First-principles data

crystal; symmetry; case; functional; result; measured
B2 AlCo; -; pressure: 6 GPa; r²SCAN; "lattice constant a 2.795 Å; density 6.536 g/cm³; mean distance to the nearest neighbour 2.420 Å; shortest distance from Co to its first shell of neighbours 2.420 Å; longest distance from Co to its first shell of neighbours 2.420 Å; change in volume -2.794 %"; "AlCo (B2, Pm-3m) at ambient pressure: density 6.14 g/cm³ (from lattice parameters); AlCo (β, B2, CsCl type, Pm-3m) at ambient pressure: a = 2.88 Å (phase in Co-Al-W alloys)"
orthorhombic SnGe₃O₈; No. 65; -; PBEsol; "lattice constant a 6.347 Å; lattice constant b 6.429 Å; lattice constant c 5.953 Å; density 6.353 g/cm³; mean distance to the nearest neighbour 1.912 Å; shortest distance from Ge to its first shell of neighbours 1.887 Å"; -
tetragonal CrZr₁₀Sb₅; No. 97; uniaxial strain ∥ [110]: -1%; PBEsol; "lattice constant a 11.03 Å; lattice constant c 5.502 Å; density 7.805 g/cm³; mean distance to the nearest neighbour 2.823 Å; shortest distance from Sb to its first shell of neighbours 2.751 Å; longest distance from Sb to its first shell of neighbours 3.269 Å"; -
Cd2STe; R3m; +3% uniaxial strain along [1-100]; PBEsol; "lattice constant a 4.438 Å; lattice constant c 42.49 Å; density 5.405 g/cm³; mean distance to the nearest neighbour 2.626 Å; shortest distance from Cd to its first shell of neighbours 2.519 Å; longest distance from Cd to its first shell of neighbours 2.812 Å"; -
rhombohedral MgPbS₂; No. 160; pressure: 6 GPa; LDA; "lattice constant a 3.835 Å; lattice constant c 22.65 Å; density 5.107 g/cm³; mean distance to the nearest neighbour 2.433 Å; shortest distance from Pb to its first shell of neighbours 2.664 Å; longest distance from Pb to its first shell of neighbours 2.664 Å"; -
monoclinic NbTaAl₂O₈; No. 3; -; r²SCAN; "lattice constant a 4.532 Å; lattice constant b 5.453 Å; lattice constant c 4.877 Å; density 6.282 g/cm³; mean distance to the nearest neighbour 1.893 Å; β of the conventional cell 91.63 °"; -
cryolite-type CrNa₃F₆; -; -; PBE+U; "lattice constant a 5.567 Å; lattice constant b 5.800 Å; lattice constant c 9.761 Å; β of the conventional cell 124.3 °"; a = 5.46, b = 5.68 Å (X-ray diffraction, on the paper's own axes)
monoclinic SiGe₃O₈; No. 5; -; PBEsol; "lattice constant a 7.066 Å; lattice constant b 7.058 Å; lattice constant c 7.091 Å; density 3.511 g/cm³; mean distance to the nearest neighbour 1.700 Å; β of the conventional cell 90.05 °"; -